Computed values

Calculations on HfNF (R$\bar{3}$m, rhombohedral) with r²SCAN yield an average volume per atom of 11.5 Å^3/atom.

With r²SCAN, we obtain for Zr6CoNi (Amm2) an average volume per atom of 19.8 Å^3/atom.

Calculations on Cu8Zn2Si (C2/m) with r²SCAN yield an average volume per atom of 11.8 Å^3/atom.

With r²SCAN, we obtain for LaScTiIr$_2$ (I$\bar{4}$m2, tetragonal) an average volume per atom of 21.0 Å^3/atom.

Measurements on C10H8ClCuN2S (P-1) find a volume of 11.48 Å³/atom (298 K, diffraction). Calculations on C10H8ClCuN2S (P-1) with r2SCAN+rVV10 yield an average volume per atom of 10.8 Å^3/atom.

With r2SCAN+rVV10, we obtain for Ba4TiBi4 (P-43n) an average volume per atom of 41.9 Å^3/atom.

Calculations on Tl$_3$MnIn$_3$Cl$_8$ (R$\bar{3}$m, rhombohedral) with r2SCAN+U+rVV10 yield an average volume per atom of 32.7 Å^3/atom.

Calculations on PdCu$_2$Ag (Fm$\bar{3}$m, cubic) with r²SCAN yield an average volume per atom of 13.7 Å^3/atom.

Calculations on Rb6CrF12 (P-1) with r²SCAN yield an average volume per atom of 20.5 Å^3/atom.

With r²SCAN, we obtain for SrNiIn (C2/m) an average volume per atom of 24.9 Å^3/atom.

With r²SCAN, we obtain for LiLaMg11 (C2/m) an average volume per atom of 23.8 Å^3/atom.

With r²SCAN, we obtain for Ti$_2$NbAlB$_8$ (P6/mmm, hexagonal) an average volume per atom of 8.7 Å^3/atom.

With r²SCAN, we obtain for BaPdN (P4$_2$/mmc, tetragonal) an average volume per atom of 21.0 Å^3/atom.

With r2SCAN+U, we obtain for InMoOF$_2$ (P4/mmm, tetragonal) an average volume per atom of 14.9 Å^3/atom.

Calculations on C$_{28}$H$_{24}$N$_6$ (P$\bar{1}$, triclinic) with r2SCAN+rVV10 yield an average volume per atom of 9.0 Å^3/atom.

With r²SCAN, we obtain for Fe$_4$Zn$_5$ (I4/mmm, tetragonal) an average volume per atom of 12.8 Å^3/atom.

With r²SCAN, we obtain for SrAlTcO5 (C2/c) an average volume per atom of 12.8 Å^3/atom.

Calculations on PbCd$_2$Ni$_2$O$_6$ (C2/m, monoclinic) with r2SCAN+U yield an average volume per atom of 12.4 Å^3/atom.

Calculations on Mo$_2$AsS$_2$ (P2$_1$/m, monoclinic) with r²SCAN yield an average volume per atom of 17.2 Å^3/atom.

With r²SCAN, we obtain for Zr$_2$Ru$_5$Si$_2$Sb (P4/mbm, tetragonal) an average volume per atom of 15.6 Å^3/atom.

With r2SCAN+U, we obtain for CaNiO(AsO4) (P212121) an average volume per atom of 11.8 Å^3/atom.

With r²SCAN, we obtain for LaAuZn$_{11}$ (C2/m, monoclinic) an average volume per atom of 16.1 Å^3/atom.

Calculations on Ta$_3$TeCl$_7$ (P$\bar{3}$m1, trigonal) with r2SCAN+rVV10 yield an average volume per atom of 23.5 Å^3/atom.

As measured, LaAu3F12 (R-3c) has a volume of 16.44 Å³/atom (diffraction). Calculations on LaAu$_3$F$_{12}$ (R$\bar{3}$c, rhombohedral) with r²SCAN yield an average volume per atom of 16.6 Å^3/atom.